| compound | symmetry | method | result | experimental value |
|---|---|---|---|---|
| Ca2Mn3O8 | #12 | r²SCAN | V/N 11.4 Å^3/atom | volume 11.53 Å³/atom (diffraction) |
| In3SbTe3 | #8 | r2SCAN+rVV10 | crystal density 5.60 g/cm^3; energy relative to the most stable decomposition products 29 meV per atom; atomization energy per atom 2.95 eV per atom | - |
| Lu3PbC2 | #194 | r2SCAN, for its lowest face | surface energy 1.03 J m⁻²; work function Φ 3.96 eV | - |
| BaSrZrSnO6(110) surface | #129 | r2SCAN+rVV10 | specific surface energy 1.35 J m⁻² | - |
| V5Ge | #65 | DFT-LDA | V/N 12.7 Å^3/atom | - |
| Li6Pt2Cu | P6/mmm | r²SCAN | V/N 13.4 Å^3/atom | - |
| HgIn2Te2 | #11 | r2SCAN+rVV10 | crystal density 7.55 g/cm^3; energy relative to the most stable decomposition products 86 meV per atom; atomization energy per atom 2.47 eV per atom; density of states at the Fermi level 0.35 per eV per atom | - |
| spinel CdAl2S4 | Fd-3m | r²SCAN | formation energy per atom -1.14 eV per atom | - |